Simulation summary

| Compound | Symmetry | System | Method | Remark | Result | experiment |
|---|---|---|---|---|---|---|
| Ti2TaNi6Pt3 | Pmm2 | - | AM05 | doubtful: it includes the strain energy of another functional's geometry | E_form -0.54 eV per atom | - |
| PtS2 | - | sheet | GFN1-xTB (tight binding) | - | lowest optical phonon frequency at Γ (imaginary shown as negative) 252.6 cm⁻¹ | - |
| HfSi3O8 | C2 | - | DFT (PBE) | doubtful: it includes the strain energy of another functional's geometry | E_form -2.80 eV per atom | - |
| NaNbS2 | #194 | biaxial ε∥ = -3%, (10-10) plane | DFT (PBE) | doubtful | electron band mass 0.63 m_0 | - |
| CuScO2 | #186 | under 2.5 GPa | DFT (PBEsol) | - | theoretical density 5.059 g/cm^3; mean distance to the closest neighbouring atom 2.037 angstrom; average nearest-neighbor distance at the 4-coordinate Sc site 2.043 angstrom | - |
| pre-perovskite PbTiO3 | #87 | (110)-plane biaxial strain: +2%, cell clamped out of plane | DFT (PBEsol) | - | electron band mass 0.99 m_0 | - |
| MoSnS4 | #187 | - | r2SCAN+rVV10 | - | average volume per atom 20.2 A^3/atom | - |
| PtSSe | - | sheet, +1% equibiaxial in-plane strain | PET-OMat-S (machine-learned potential) | - | energy relative to the unstrained structure 2.164 meV/atom; average in-plane stress σ2D (+ tensile, − compressive) 0.869 N/m | - |
| HfCoPtSi2 | #119 | - | DFT (PBEsol) | - | E_form -0.82 eV per atom | - |
| Cd2Zn2TeSe3 | #42 | - | DFT (PBE) | - | average volume per atom 28.0 A^3/atom | - |
| Al5Co3 | #229 | - | MACE-MPA-0 (machine-learned potential) | - | lowest optical phonon frequency at Γ (imaginary shown as negative) -114.6 cm⁻¹ | - |
| Zn2SnSiO6 | #146 | same cell size and shape as Zn2SnGeO6 | DFT (PBEsol) | - | mean distance to the closest neighbouring atom 1.901 angstrom; average nearest-neighbor distance at the 6-coordinate Si site 1.846 angstrom | - |
| GeSSe | #156 | - | PET-MAD-S 1.6+D3(BJ) (machine-learned potential) | - | average volume per atom 21.2 A^3/atom | - |
| rock-salt ZrC | Fm-3m | - | DFT (PBE) | - | B0 224 GPa | bulk modulus = 226 GPa (initial value from lattice parameter compression, shock-based marker pressure scale, high-pressure X-ray diffraction) |
| ZnPtF6 | R-3 | -1% uniaxial strain along [11-20] | WC | doubtful | orientationally averaged effective hole mass (harmonic average) 3.219 m_0 | - |
| NbSnS4 | #187 | - | rVV10 | - | near-Fermi-level density of states (DOS, window half-width ≈ 0.2 eV) 0.681 states/eV per atom | - |
| NiTeO4 | #14 | - | r2SCAN meta-GGA | - | maximum spin magnetic moment on a single atom 1.680 μ_B | - |
| CuMg4As3 | P-6m2 | - | DFT (PBE) | - | near-Fermi-level density of states (DOS, window half-width ≈ 0.2 eV) 0.158 states/eV per atom | - |
| wurtzite AlP | P63mc | - | DFT (PBEsol) | - | E_form -0.58 eV per atom | AlP (F-43m): formation enthalpy = -164.5 kJ/mol (298 K, relative to white phosphorus) |
| Ga3AlN2As2 | P3m1 | at 7.5 GPa | DFT (PBE) | - | average volume per atom 16.0 A^3/atom | - |
| CsRbAgInCl6 | #216 | - | PET-MAD-S 1.6 (machine-learned potential) | - | Hill shear modulus 13.02 GPa; Young's modulus (Voigt–Reuss–Hill average) 34.12 GPa; single-crystal elastic constant C11 51.45 GPa; single-crystal elastic constant C12 19.12 GPa; single-crystal elastic constant C44 11.27 GPa | - |
| CaZnO2 | #65 | - | r2SCAN meta-GGA | - | electron band mass 0.35 m_0 | - |
| Sr4Y2Fe2O9 | #69 | - | PBE+U | - | unit-cell edge length a 8.571 angstrom; lattice parameter b 8.776 angstrom; unit cell dimension c 15.65 angstrom | - |
| HfTiSe4 | #65 | - | TPSS | doubtful: it includes the strain energy of another functional's geometry | E_form -1.11 eV per atom | - |
| Ta4AlC3 | #194 | biaxial ε∥ = +1.2%, (0001) plane | CHGNet 0.3.0 (machine-learned potential) | - | average volume per atom 12.9 A^3/atom | unstrained Ta4AlC3 (P63/mmc): volume = 12.64 Å³/atom (293 K, diffraction) |
| Fe2Co5Ni | #123 | - | DFT (PBE) | - | magnetization M 1.67 Bohr magnetons per atom | - |
| CoNi3Si8 | #47 | biaxial ε∥ = -1%, (001) plane | PET-MAD-S 1.6 (machine-learned potential) | - | average volume per atom 12.6 A^3/atom | - |
| GaBAsSb | #156 | - | DFT (PBEsol) | - | theoretical density 5.904 g/cm^3; mean distance to the closest neighbouring atom 2.257 angstrom; unit-cell edge length a 3.302 angstrom; unit cell dimension c 8.256 angstrom; average nearest-neighbor distance at the 4-coordinate B site 2.095 angstrom | - |
| Hf3ZrS8 | P-42m | - | DFT (PBEsol) | - | theoretical density 6.197 g/cm^3; mean distance to the closest neighbouring atom 2.504 angstrom; unit-cell edge length a 6.155 angstrom; unit cell dimension c 6.246 angstrom; average nearest-neighbor distance at the 2-coordinate S site 2.551 angstrom | - |
| Li3AgC2O6 | #12 | under 12 GPa | DFT (PBE) | - | average volume per atom 9.0 A^3/atom | - |
| Ge3SiO8 | #12 | - | HSE06@PBE | - | theoretical band-gap energy 4.29 eV | - |
| WMo3S8 | #25 | - | PET-OMAD-S+D3(BJ) (machine-learned potential) | - | average volume per atom 16.3 A^3/atom | - |